Computed values

- orthorhombic perovskite LaScO$_3$, uniaxial strain ε = -1.5% along [001]: PET-OMat-S (machine-learned potential) energy difference ΔE with respect to the unstrained lattice 1.987 meV atom⁻¹, uniaxial stress σ (positive in tension) -3.065 GPa
- Au (Fm-3m): WC C44 35.19 GPa, Voigt-Reuss-Hill Poisson ratio ν$_{VRH}$ 0.435, longitudinal sound speed in the polycrystalline material 3.286 km s⁻¹, isotropic aggregate V$_S$ 1.114 km s⁻¹, Debye characteristic temperature from elastic data 146.3 K; vs measured: C44 42 GPa (fcc), Poisson's ratio 0.42, longitudinal speed of sound 3.24 km/s (polycrystal, 295 K), transverse speed of sound 1.19 km/s (polycrystal), Debye temperature 165 K (fcc)
- B4 MgO, uniaxial strain ε = +1.6% along [0001]: rigid-ion Morse (force field) (remark: without LO-TO splitting) top zone-centre optical mode 612 cm-1; vs measured: unstrained MgO (rocksalt, Fm-3m): highest zone-centre phonon 396 cm⁻¹ (single crystal, 300 K, infrared spectroscopic ellipsometry)
- Al$_6$PAs$_5$ (P3m1): GFN1-xTB (tight binding) C44 25.54 GPa, Voigt-Reuss-Hill Poisson ratio ν$_{VRH}$ 0.312, estimated Vickers hardness (empirical correlation) 4.429 GPa, longitudinal sound speed in the polycrystalline material 5.437 km s⁻¹, isotropic aggregate V$_S$ 2.840 km s⁻¹, Debye characteristic temperature from elastic data 339.7 K
- ordered PdGe$_{0.5}$Si$_{0.5}$ (P4/mmm), external pressure of 8 GPa: BLYP density of electronic states g(E) within roughly 0.2 eV on either side of the Fermi level 0.526 states/eV per atom, average Fermi velocity 6.109 10⁵ m/s
- ordered Mg$_{0.75}$Zn$_{0.25}$O (Cmmm): DFT (PBE) static dielectric constant ε$_0$ 13.7
- WSnMo$_2$Te$_8$ (P3m1): DFT (r2SCAN) density of electronic states g(E) within roughly 0.4 eV on either side of the Fermi level 0.216 states/eV per atom
- Hf$_4$SO$_7$ (P1), uniaxial strain ε = -2% along [010]: DFT (LDA) mean atomic volume 11.4 Å³/atom